When orthorhombic ZrPdSi2 (space group Pmn2_1, No. 31) (uniaxial strain ε = +2% along [001]) is calculated with DFT-PBEsol, the first-shell Si bond distance (max.) is 2.931 angstrom and the strain averaged over the two transverse directions is -0.537 %.
We ran PET-OMat-S (machine-learned potential) on La2O2Te (space group I4/mmm) (+2% biaxial strain in the (001) plane, other dimensions held) and found that its strain energy is 10.66 meV atom⁻¹ and its average in-plane stress (tensile positive) is 3.617 GPa.
We ran DFT (LDA) on cubic Tl2TeCl6 (space group Fm-3m, No. 225) and found that its bulk modulus is 29 GPa.
When rhombohedral Sn2PbSi (space group R3m, No. 160) is calculated with r2SCAN+D3(BJ), the density of states within about 0.2 eV of the Fermi energy is 0.090 states/eV per atom.
We ran DFT-PBE on L12 AgPt3 (space group Pm-3m) (-4.5% uniaxial strain along [001]) and found that its density of states within about 0.2 eV of the Fermi energy is 0.908 states/eV per atom, its average Fermi velocity is 4.167 10⁵ m/s, its strain energy is 10.13 meV atom⁻¹ and its uniaxial tensile stress (negative in compression) is -4.093 GPa.
We ran rev-vdW-DF2 on BaSr2Nb3O9 (space group P4/mmm) (remark: doubtful) and found that its density of states within about 0.4 eV of the Fermi energy is 0.245 states/eV per atom.
When MoPt2Si3 (space group Pmc21) (-0.5% uniaxial strain along [001]) is calculated with DFT-PBEsol, the volume is 14 Å3/atom. When unstrained MoPt2Si3 (Pmc21) is measured, the volume is 14.57 Å³/atom (293 K, diffraction).
We ran r2SCAN+D3(BJ) on tetragonal CuSe (copper monoselenide) (space group P4/nmm, No. 129) and found that its density of states within about 0.2 eV of the Fermi energy is 0.684 states/eV per atom.
When monoclinic AlCl3 (aluminum trichloride) (space group C2/m, No. 12) (at a pressure of 4 GPa) is calculated with PBE+D3, the electron effective mass is 0.78 m0.
When tetragonal Ba2ZrTiO6 (space group P4mm, No. 99) is calculated with GW (G0W0 from PBE), the calculated lowest direct bandgap is 3.963 eV.
When Sc3InN4 (space group P4/mmm) is calculated with GW (G0W0 from PBE), the calculated lowest direct bandgap is 1.214 eV.
When BiTaTe4 (space group P-6m2) (-1.5% uniaxial strain along [11-20]) is calculated with rev-vdW-DF2, the density of states within about 0.2 eV of the Fermi energy is 0.884 states/eV per atom, the strain energy is 0.951 meV atom⁻¹ and the uniaxial tensile stress (negative in compression) is -0.385 GPa.
We ran DFT (r2SCAN) on tetragonal SmHfSi (space group I4/mmm, No. 139) and found that its magnetization M is 2.2 μ_B/atom.
We ran PBE+D3(BJ) on hexagonal BiTaSe4 (space group P-6m2, No. 187) and found that its formation energy per atom is -0.3 eV/atom.
When cubic Na3LiBr4 (space group P-43m, No. 215) is calculated with PET-OMAD-S (machine-learned potential), the formation energy per atom is -1.6 eV/atom.
We ran DFT-PBE on rhombohedral LiGaTe2 (lithium gallium telluride) (space group R-3m, No. 166) and found that its formation energy per atom is -0.4 eV/atom.